Formula, Symmetry, System, experimental value, Method, Result
Ba2ZrPbO6, Fm-3m, "+1% uniaxial strain along [111], other dimensions held", -, r²SCAN, calculated smallest direct gap 2.723 eV
calcium nitride, C2/m, -, "Ca3N2 (α, anti-bixbyite, Ia-3): band gap 1.55 eV", optPBE-vdW, calculated smallest direct gap 1.647 eV
SnMg4Se2Te3, R3m, -, -, LAK, calculated smallest direct gap 1.741 eV
ThCs2Br5I, I4mm, +1.6% uniaxial strain along [100], -, TASK, calculated smallest direct gap 4.545 eV
ordered In0.8Al0.2As, I-4, on the lattice of In4AlP5, -, HSE, calculated smallest direct gap 1.492 eV
ordered BaS0.25Se0.75, R-3m, -, -, HSE, calculated smallest direct gap 3.076 eV; directionally averaged hole effective mass (harmonic mean) 0.529 m_0
LiKSe, P-6m2, -, -, DFT-LDA, calculated smallest direct gap 2.039 eV
B3PAsSb, Cm, +0.8% uniaxial strain along [100], -, GGA-PBEsol, calculated smallest direct gap 0.914 eV
K6Fr2Te3Se, Fmm2, on the lattice of Fr2Rb6Te3Se, -, HSE, calculated smallest direct gap 2.348 eV
Sc6GaN7, R-3, -, -, HSE, calculated smallest direct gap 2.540 eV
potassium bromide, P42/mnm, -, KBr (Fm-3m): band gap 7.4 eV, sX-LDA, calculated smallest direct gap 4.867 eV
ordered Sc0.75In0.25N, I4/mmm, -, -, HSE, calculated smallest direct gap 1.801 eV